Calculations on Zn2NaRbP2 (P-3m1) with PBEsol yield a hole mass (harmonic mean over directions) of 0.193 m_e, a shear modulus (Hill average) of 29.35 GPa, a Young's modulus (Hill average) of 71.60 GPa, an elastic constant C11 of 132.4 GPa and an elastic constant C12 of 38.78 GPa.
With LDA, we obtain for GeBi2S4 (R-3m) an energy of formation of -0.37 eV/atom.
With PET-OMat-S (machine-learned potential), we obtain for In2Al2N3Sb (Pm) (-1.5% biaxial strain in the (100) plane) a lowest optical phonon at the zone centre (negative if imaginary) of 65.12 cm⁻¹.
Calculations on zinc-blende CdTe (F-43m) with PET-OMat-S (machine-learned potential) yield a mean lattice thermal conductivity at 300 K of 5.876 W/(m K) and a mean lattice thermal conductivity at 300 K with a single isotope of each element of 5.983 W/(m K). When it is measured, the thermal conductivity is 7.5 W/(m K) (300 K).
With r²SCAN+rVV10, we obtain for AlIn4PAs4 (Imm2) (pressurized to 1.5 GPa) a volume of 25.8 Å³/atom.
With PET-OMAD-S (machine-learned potential), we obtain for Zr2HfN (P63/mmc) a bulk modulus of 122 GPa.
With PET-OMat-S (machine-learned potential), we obtain for ZnHg3Te4 (Amm2) a lowest optical phonon at the zone centre (negative if imaginary) of 19.40 cm⁻¹.
With HSE06, we obtain for alpha-PbO2-type GeO2 (Pbcn) (+3.6% shear strain between [001] and [010]) a theoretical smallest direct gap of 4.080 eV, an energy relative to the unstrained cell of 5.145 meV/atom and a shear stress of 5.029 GPa. In the lab, unstrained GeO2 (rutile, P42/mnm) shows a band gap of 4.68 eV (10 K, optical absorption).
With r²SCAN, we obtain for InYSe2 (R-3m) an energy of formation of -1.52 eV/atom.
Calculations on VMoC2 (R3m) with HSE06 yield a lowest optical phonon at the zone centre (negative if imaginary) of 222.5 cm⁻¹.
Calculations on WVSi4 (P4/nmm) with r²SCAN yield a phonon-limited resistivity at 300 K of 18.4 μΩ cm.
With r²SCAN, we obtain for Co2YLaGe2Si4 (Amm2) a density of states within about 0.2 eV of the Fermi level of 0.303 states/eV per atom.
With LDA, we obtain for Hf6Ga2C (P4/mmm) (remark: doubtful: it includes the strain energy of another functional's geometry) an energy of formation of -0.40 eV/atom.
With PET-MAD-S 1.6 (machine-learned potential), we obtain for Al2SSe2 (C2/m) a volume of 20.4 Å³/atom.
Calculations on AuAlBa2 (Amm2) with MACE-MPA-0 (machine-learned potential) yield a bulk modulus of 23 GPa.
With r²SCAN, we obtain for Bi2SrBaS5 (Cm) (under +2.4% shear between [100] and [010]) (remark: without LO-TO splitting) a top optical phonon of 277 cm-1.
With mBEEF, we obtain for scheelite VScO4 a volume of 10.6 Å³/atom. In the lab, VScO4 (I41/amd) shows a volume of 11.79 Å³/atom (296 K, diffraction).
Calculations on ScNa2SbS4 (P2/m) with LDA yield a volume of 20.3 Å³/atom.
Calculations on Cs2SeN2 (R-3m) with DD-r²SCANH yield a theoretical smallest direct gap of 2.684 eV.
With PET-MAD-S 1.6 (machine-learned potential), we obtain for SrRh2As2 (P3221) an energy of formation of -0.88 eV/atom.
With r²SCAN, we obtain for NbHf3N4 (Pmmm) a volume of 11.4 Å³/atom.
Calculations on VTiZrS6 (P3m1) (with the lattice vectors of ZrTiSnS6) with MGGAC yield a net moment of 0.11 μB/atom.
Calculations on Al2W2S7O (Imm2) with PBEsol yield an energy of formation of -0.81 eV/atom.
Calculations on NbFr2OF5 (I4mm) (uniaxially strained by -4.5% along [100]) with r²SCAN yield a theoretical smallest direct gap of 5.025 eV.
With r²SCAN+rVV10, we obtain for WSSe (R3m) ((0001) in-plane biaxial strain of +1.5%) an energy relative to the unstrained cell of 7.085 meV/atom and a mean in-plane stress, positive in tension of 3.904 GPa.
Calculations on MoTa2 (P-3m1) with BEEF-vdW yield an energy of formation of -0.10 eV/atom.
Calculations on ZrSi2 (P6222) with PBEsol yield a phonon-limited resistivity at 300 K of 26.2 μΩ cm. In experiments on ZrSi2 (Cmcm), the resistivity is 35 μΩ cm (295 K).
Calculations on Ag5Ge (C2/m) with PET-OMat-S (machine-learned potential) (remark: without LO-TO splitting) yield a top optical phonon of 155 cm-1.
With PET-OMAD-S (machine-learned potential), we obtain for ZnAgCd2 (Pm) an energy of formation of -0.03 eV/atom.
Calculations on wurtzite BAs (P63mc) (pressurized to 12 GPa) with r²SCAN yield a change in volume of -7.011 %.
With PBEsol, we obtain for WVNbTi (F-43m) (pressurized to 3 GPa) a volume of 15.3 Å³/atom.
Calculations on alpha-quartz SiO2 (P3221) with PBEsol0 yield a theoretical band gap of 8.44 eV. As measured, SiO2 (P3221) has a band gap of 9.0 eV (quartz, approximate).